Calculated properties

compound & symmetry & case & theory & remark & result & experimental value \\
\hline
TiNb5Mo6 & Immm, No. 71 & neutral Nb(Mo) (next to 6 Nb and 2 Ti), 24-atom supercell, referenced to the pure elements & PET-OMAD-S (machine-learned potential) & - & defect formation enthalpy ΔHf 0.2 eV & - \\
RbSr2BiO5 & Immm, No. 71 & - & MACE-MPA-0 (machine-learned potential) & - & average volume per atom 18 Å³/atom & - \\
Si4CGe3 & Pmm2, No. 25 & P(Si) (site 8 of 8), 12.5% P doping & GGA-PBEsol & - & electronic density of states near the Fermi level (within about 0.4 eV) 0.128 states/eV per atom & - \\
Sn4Si4C3Ge5 & P1, No. 1 & As(Ge) (site 1 of 5), 1 out of 10 & r²SCAN & - & electronic density of states near the Fermi level (within about 0.4 eV) 0.141 states/eV per atom & - \\
W3B & Cmcm, No. 63 & neutral H(i), 24-atom supercell & BLYP & - & electronic density of states near the Fermi level (within about 0.4 eV) 0.510 states/eV per atom & - \\
TiPtGa & P63/mmc & (11-20) surface, 8.7 Å film & HSEsol & - & electronic density of states near the Fermi level (within about 0.2 eV) 0.428 states/eV per atom & - \\
Mo2MnV2Co & C2/m, No. 12 & - & r²SCAN & - & aggregate shear-wave velocity VS 3.325 km s⁻¹; θD from elastic constants 472.9 K & - \\
Mn2ZnC & - & slab model of the (11-20) surface, thickness ≈ 8 Å, indices referred to the ordered cell, Cu substituted for the outermost Mn & r²SCAN & doubtful & work function Φ 4.6 eV & - \\
Y2GaSi2(100) slab & Immm, No. 71 & d_slab = 6.0 Å & GGA-PBEsol & - & work function Φ 3.5 eV & - \\
HfTi3Ge2Si6 & C2, No. 5 & Sb(Ge) (10-fold site), 1 out of 6 & HSE & doubtful: it includes the strain energy of another functional's geometry & substitutional energy 0.6 eV & - \\
AgAu3Sn & C2/c, No. 15 & neutral V(Sn), 30-atom supercell, referenced to the pure elements & SG4 & doubtful: it includes the strain energy of another functional's geometry & defect formation enthalpy ΔHf 1.4 eV & - \\
Sr3HfFeRuO9 & P3m1, No. 156 & - & r²SCAN & doubtful: the cell and its end members may not have kept one structure & formation energy referenced to the P-3m1 phases of Sr3HfFe2O9 and Sr3HfRu2O9 35.28 meV per atom & - \\
PtSeTe & P21/m & (010) surface, 9.8 Å film & mBEEF & - & electronic density of states near the Fermi level (within about 0.2 eV) 0.357 states/eV per atom & - \\
YWC2(110) slab & Pnma, No. 62 & d_slab = 4.3 Å & HSE & doubtful: it includes the strain energy of another functional's geometry & γ_surf 2.2 J/m2 & - \\
MnTiO3 & Pnma & - & GGA-PBEsol & not the ground state & calculated VBM–CBM gap 0.5 eV & - \\
Pt6Cu3NiAl6 & I4mm, No. 107 & - & r²SCAN & - & heat of formation -0.5 eV/atom & - \\
CsRbPtC2 & P3m1, No. 156 & neutral V(Cs), 30-atom supercell, referenced to the pure elements & r2SCAN+rVV10 & - & defect formation enthalpy ΔHf 2.2 eV & - \\
TiCu2Al4(11-20) slab & R3m, No. 160 & d_slab = 4.2 Å & rev-vdW-DF2 & - & electronic density of states near the Fermi level (within about 0.2 eV) 0.681 states/eV per atom & - \\
LaBiO3(0001) slab & R-3, No. 148 & d_slab = 9.9 Å & vdW-DF-cx & - & γ_surf 1.2 J/m2 & - \\
Hf2ZrNi4Sb4 & I-42m, No. 121 & neutral Sb(Hf), 33-atom supercell & GGA-PBEsol & - & calculated largest energy gap near the Fermi level 0.391 eV; calculated gap between the highest occupied and lowest unoccupied levels 0.000 eV & - \\
tellurium dioxide(010) slab & Fdd2, No. 43 & d_slab = 10.6 Å & MACE-MPA-0 (machine-learned potential) & - & γ_surf 0.5 J/m2 & - \\
Zr2Ni2GeSb(110) slab & I-42d, No. 122 & d_slab = 6.3 Å & GGA-PBEsol & - & work function Φ 4.2 eV & - \\
β-TaNO & - & - & HSE & - & cell parameter a 4.968 angstrom; b-axis length 5.024 angstrom; c 5.171 angstrom & a = 4.967, b = 5.035, c = 5.183 Å (baddeleyite (monoclinic), 300 K, powder XRD, on the paper's own axes) \\
beta-NaFeO2-type magnesium tin nitride(100) slab & - & d_slab = 11.8 Å & MS1 & - & conduction band minimum below the vacuum level 4.2 eV & - \\
Ga4NPAs2(100) slab & I-42m, No. 121 & d_slab = 8.0 Å & r²SCAN & - & work function Φ 4.6 eV & - \\
MgBe2P2(10-11) slab & P-3m1, No. 164 & d_slab = 14.0 Å & GGA-PBEsol & - & ionization potential 4.2 eV & - \\
Cs2PbBr4(100) slab & C2/m, No. 12 & d_slab = 6.2 Å & r²SCAN & - & ionization potential 5.3 eV & - \\
Sr2IrCu3Ga4 & P-4m2, No. 115 & neutral V(Sr), 30-atom supercell & GGA-PBEsol & - & electronic density of states near the Fermi level (within about 0.4 eV) 0.504 states/eV per atom & - \\
UMn4P2(001) slab & P42/mnm, No. 136 & d_slab = 7.1 Å & r²SCAN & doubtful & work function Φ 3.8 eV & - \\
Y3RhNi & P21/m & - & HSE & - & calculated VBM–CBM gap 0.0 eV & - \\
HfTiPdCu & P4mm & (110) surface, 9.1 Å film & DFT-LDA & - & work function Φ 4.5 eV & - \\
FeZn2(001) slab & I41/amd, No. 141 & d_slab = 16.3 Å & HSEsol & doubtful & work function Φ 4.4 eV & - \\